Simulation summary

compound  space group  case  theory  result  experiment
rock-salt CaTe  Fm-3m  -3% biaxial strain in the (111) plane  HSE06  calculated energy gap 1.96 eV  unstrained CaTe (Fm-3m): optical gap 4.1 eV
cubic WSi (tungsten silicide)  Pm-3m, cubic  at the lattice parameters of RuSi  optB88-vdW  DOS within ~0.2 eV of E_F 1.019 states/eV per atom; mean Fermi velocity ⟨v_F⟩ 5.015 10⁵ m/s  -
rock-salt lead selenide  -  -  GLLB-SC  calculated energy gap 0.80 eV  band gap 0.27 eV (cubic, 300 K)
antifluorite sodium telluride  -  uniaxial strain ∥ [001]: -1%  HSE06@PBE  calculated energy gap 2.82 eV  -